Calculated properties

PET-MAD-S 1.6 (machine-learned potential) gives In4AlAsSb4 (R3m, #160) (remark: without LO-TO splitting) a top zone-centre optical mode of 321 cm-1.
hybrid DFT (HSE06) gives Ga3AlBP5 (R3m) (remark: without LO-TO splitting) a top zone-centre optical mode of 727 cm-1.
DFT (LDA) gives CaAuH3 (R3m, #160) (remark: doubtful: it relaxed to a cell whose proportions differ from the given one's by over 8%; without LO-TO splitting) a top zone-centre optical mode of 1747 cm-1.
PET-MAD-S 1.6 (machine-learned potential) predicts that Be4CdZn3Se8 (P3m1, #156) (remark: without LO-TO splitting) has a top zone-centre optical mode of 550 cm-1.
DFT (PBEsol) gives Al3P2As (I-4m2, #119) (remark: without LO-TO splitting) a top zone-centre optical mode of 437 cm-1.
rVV10 predicts that Ti3S4Te2 (P3m1, #156) (remark: without LO-TO splitting) has a top zone-centre optical mode of 350 cm-1.
MACE-MPA-0 (machine-learned potential) gives strontium triarsenide (C2/m, #12) (at the lattice parameters of SrP3) (remark: without LO-TO splitting) a top zone-centre optical mode of 240 cm-1.
PET-OMat-S (machine-learned potential) predicts that Co2AgAl3 (P4/mmm, #123) (remark: without LO-TO splitting) has a top zone-centre optical mode of 353 cm-1.
MACE-MPA-0 (machine-learned potential) gives TaW5Rh2 (P-4m2, #115) (remark: without LO-TO splitting) a top zone-centre optical mode of 164 cm-1.
hybrid DFT (HSE06) predicts that TiPt4Al3 (I4/mmm, #139) (at the lattice parameters of TiRu4Al3) (remark: without LO-TO splitting) has a top zone-centre optical mode of 391 cm-1.
PET-OMAD-S (machine-learned potential) predicts that In2SnPb (I-4m2, #119) (uniaxially strained by -2% along [010]) (remark: doubtful: it relaxed to a cell whose proportions differ from the given one's by over 8%; without LO-TO splitting) has a top zone-centre optical mode of 91 cm-1.
rVV10 predicts that tin(II) oxide (Pmn21, #31) (remark: without LO-TO splitting) has a top zone-centre optical mode of 460 cm-1.
HSE06+D3(BJ) gives vanadium(V) fluoride (Cc, #9) (pressurized to 1.5 GPa) (remark: without LO-TO splitting) a top zone-centre optical mode of 875 cm-1.
DFT (r2SCAN) predicts that Ag2H6P2IBr (Pm, #6) (remark: without LO-TO splitting) has a top zone-centre optical mode of 2458 cm-1.
DFT (PBEsol) gives SnSe3 (P4/mmm) (remark: without LO-TO splitting) a top zone-centre optical mode of 175 cm-1.
DFT (PBEsol) gives MgLa2HfO6 (R-3) (remark: without LO-TO splitting) a top zone-centre optical mode of 715 cm-1.
DFT (PBEsol) gives CsAcSe2 (P63/mmc, #194) ((11-20)-plane biaxial strain: +1.6%) (remark: without LO-TO splitting) a top zone-centre optical mode of 163 cm-1.
PET-MAD-S 1.6 (machine-learned potential) gives Rb4ZnAs2 (R-3m, #166) (remark: without LO-TO splitting) a top zone-centre optical mode of 331 cm-1.
DFT (PBEsol) predicts that CaTi2Cu3 (P4/mmm, #123) (remark: without LO-TO splitting) has a top zone-centre optical mode of 226 cm-1.
DFT (r2SCAN) gives infinite-layer CaCuO2 (uniaxially strained by -0.75% along [110]) (remark: without LO-TO splitting) a top zone-centre optical mode of 612 cm-1. When CaCuO2 (infinite-layer, P4/mmm) is measured, the highest zone-centre phonon is 573 cm⁻¹ (film, 300 K, infrared reflectivity).
r2SCAN+D3(BJ) predicts that HfNbSe2Te2 (P-3m1, #164) (at the lattice parameters of HfTiSe2Te2) (remark: without LO-TO splitting) has a top zone-centre optical mode of 270 cm-1.
DFT (PBEsol) gives Rb4SeTe (R-3m, #166) ((11-20)-plane biaxial strain: -2.4%) (remark: without LO-TO splitting) a top zone-centre optical mode of 111 cm-1.
HSEsol+SOC gives Y2Ni2Te (P-6m2, #187) (remark: without LO-TO splitting) a top zone-centre optical mode of 247 cm-1.
HSEsol predicts that MgCdSn2P2As2 (P1, #1) (uniaxially strained by +1.5% along [100]) (remark: without LO-TO splitting) has a top zone-centre optical mode of 360 cm-1.